Crystal  Space group  System  Theory  Result  lab value
NaAgHg₂F₆  R3  -  HSE06  calculated smallest valence-to-conduction band separation at the same k-point 2.22 eV  -
Si₄P₃H₇  P31m  -  HSE06  calculated smallest valence-to-conduction band separation at the same k-point 3.94 eV  -
ThTe₃  P2₁/m  -  vdW-DF-cx  calculated smallest valence-to-conduction band separation at the same k-point 0.44 eV  -
AgSbS₂  Fd3̄m  -  HSE06  calculated smallest valence-to-conduction band separation at the same k-point 1.77 eV  AgSbS2 (miargyrite, monoclinic, Cc): band gap 1.72 eV (powder, diffuse reflectance spectroscopy)
CsRbS  P6₃/mmc  -  HSEsol  calculated smallest valence-to-conduction band separation at the same k-point 2.96 eV; mass density 4.01 g/cc  -
Li₂O₂  P2₁/c  -  r²SCAN  calculated smallest valence-to-conduction band separation at the same k-point 3.55 eV  Li2O2 (P63/mmc): optical gap 3.0 eV (powder, 295 K, UV/Vis diffuse reflectance)
rock salt CuCl  -  -  r²SCAN+rVV10  calculated smallest valence-to-conduction band separation at the same k-point 2.21 eV  CuCl (F-43m): band gap 3.3 eV
YHfSe₂F₃  Imm2  -  r²SCAN  calculated smallest valence-to-conduction band separation at the same k-point 2.94 eV  -
La₂S₃  Cmcm  -  HSE06  calculated smallest valence-to-conduction band separation at the same k-point 1.98 eV  La2S3 (γ, Th3P4-defect structure, I-43d): optical gap 2.9 eV
Rb₂MnClF₄  P4/mmm  -  r²SCAN+U  calculated smallest valence-to-conduction band separation at the same k-point 2.33 eV  -
Li2BaSnS4  I-42m  -  HSE06  calculated smallest valence-to-conduction band separation at the same k-point 3.59 eV  band gap 3.07 eV (tetragonal)
RbCd₃RhO₅  P2/m  -  HSE06  calculated smallest valence-to-conduction band separation at the same k-point 1.22 eV  -
LiLu₂NbO₆  Pmn2₁  NM calculation  r²SCAN  calculated smallest valence-to-conduction band separation at the same k-point 3.84 eV  -
MgAl₂H₈  P2  -  HSE06  calculated smallest valence-to-conduction band separation at the same k-point 3.43 eV  -
Cs2SnI  I-4  -  HSE06  calculated smallest valence-to-conduction band separation at the same k-point 1.90 eV  -
NaCaBi  P6̄2m  -  HSE06  calculated smallest valence-to-conduction band separation at the same k-point 0.74 eV  -